Formula, Symmetry, Case, experiment, Method, Remark, Result
cubic Cu3AsS4, P-43m, +0.8% biaxial strain in the (001) plane, unstrained Cu3AsS4 (Pmn21): volume 18.46 Å³/atom (diffraction), PBEsol+D3, -, volume 18 Å³/atom
PbTi2SnO6, Amm2, +3.6% biaxial strain in the (001) plane, -, DD-PBE0, -, calculated band gap 2.2 eV
orthorhombic dititanium oxide, Pnnm, -, -, PBEsol+DMFT, -, calculated band gap 0.0 eV
trigonal Al3PAs2, P3m1, -, -, PBEsol, -, transverse speed of sound in a polycrystal 3.552 km/s; elastic Debye temperature 419.6 K
rhombohedral Sn8Si7C, R3m, -, -, PBEsol, -, volume 26 Å³/atom
monoclinic ZrAg3F7, Cm, -, -, PBEsol, -, volume 15 Å³/atom
CdSnS3, R-3, -, -, LDA, -, lowest optical phonon at the zone centre (negative if imaginary) 43.39 cm⁻¹
tetragonal AlWTi, I4mm, -, -, PBEsol, doubtful, resistivity from phonons at 300 K (in the basal plane) 67.00 μΩ cm; resistivity from phonons at 300 K (along c) 203.3 μΩ cm; electron-phonon coupling constant λ 0.924; electrons' mean free path at 300 K 1.447 nm
monoclinic AlGa3NSb2As, Pm, -, -, PET-MAD-S 1.6 (machine-learned potential), -, transverse speed of sound in a polycrystal 2.580 km/s; elastic Debye temperature 306.4 K
orthorhombic hafnium disulfide, Pbcn, -, -, PET-OMAD-S (machine-learned potential), -, energy of formation -1.5 eV/atom
rhombohedral Zn4Mg3O7, R3m, +2% biaxial strain in the (0001) plane, -, HISS, -, calculated smallest direct gap 3.844 eV
Cd3Zn2Se2Te3, R3m, -0.75% biaxial strain in the (0001) plane, -, r2SCAN, -, lowest optical phonon at the zone centre (negative if imaginary) 23.77 cm⁻¹
trigonal Ga3InPSb3, P3m1, -, -, LDA, doubtful: it includes the strain energy of another functional's geometry, energy of formation -0.1 eV/atom
PtAu2Cu9, P-3m1, -, -, optPBE-vdW, -, energy of formation -0.1 eV/atom
tetragonal Mg2Rb2H4ClF, I4/mmm, -, -, HSE06, -, hole mass (harmonic mean over directions) 0.643 m_e; shear modulus (Hill average) 26.57 GPa; Young's modulus (Hill average) 65.17 GPa; highest zone-centre vibration of the computed cell 1060 cm⁻¹; Poisson's ratio (Hill average) 0.226; longitudinal speed of sound in a polycrystal 5.128 km/s
CsN3, R-3m, -, "CsN3 (I4/mcm): bulk modulus 18 GPa (powder, 295 K, synchrotron XRD in a diamond anvil cell)", LDA, -, bulk modulus 22 GPa
TiCuAl2, P4/mmm, -, -, LDA, -, volume 14 Å³/atom
AgGaTe2, R3m, on the lattice of AgInTe2, "unstrained AgGaTe2 (chalcopyrite, I-42d): band gap 1.32 eV (direct)", MS0, -, calculated band gap 0.0 eV
trigonal Ta2SrBa3O9, P-3m1, "+2% biaxial strain in the (0001) plane, other dimensions held", -, HSE12s, -, calculated smallest direct gap 5.134 eV
hexagonal AlRuTi, P-62m, -, -, MACE-MPA-0 (machine-learned potential), -, elastic constant C44 53.28 GPa; Poisson's ratio (Hill average) 0.378; longitudinal speed of sound in a polycrystal 5.474 km/s; transverse speed of sound in a polycrystal 2.421 km/s; elastic Debye temperature 330.2 K
orthorhombic Ga3AlCo4Y2, Amm2, -, -, MACE-MPA-0 (machine-learned potential), -, volume 16 Å³/atom
Mg3HgS3Te, Pmm2, -, -, PBEsol, -, shear modulus (Hill average) 14.40 GPa; Young's modulus (Hill average) 39.48 GPa; Poisson's ratio (Hill average) 0.371; longitudinal speed of sound in a polycrystal 4.152 km/s; transverse speed of sound in a polycrystal 1.881 km/s
trigonal Sc6O, P-31m, -4.5% uniaxial strain along [0001], -, optB88-vdW, -, calculated band gap 0.0 eV
HfCrPt4, Pmmm, on the lattice of HfMoPt4, -, WC, -, density of states within about 0.2 eV of the Fermi level 0.740 states/eV per atom; spin polarisation near the Fermi level 24.34 %; largest spin moment on one atom 2.119 μB